Simulation summary

Compound	System	Method	Computed smallest direct gap [eV]	experiment
polar orthorhombic ZrO2	ε_biax = +1% in the (010) plane	DSH	6.584	unstrained ZrO2 (monoclinic, P21/c): smallest direct gap = 5.3 eV (electron energy loss spectroscopy)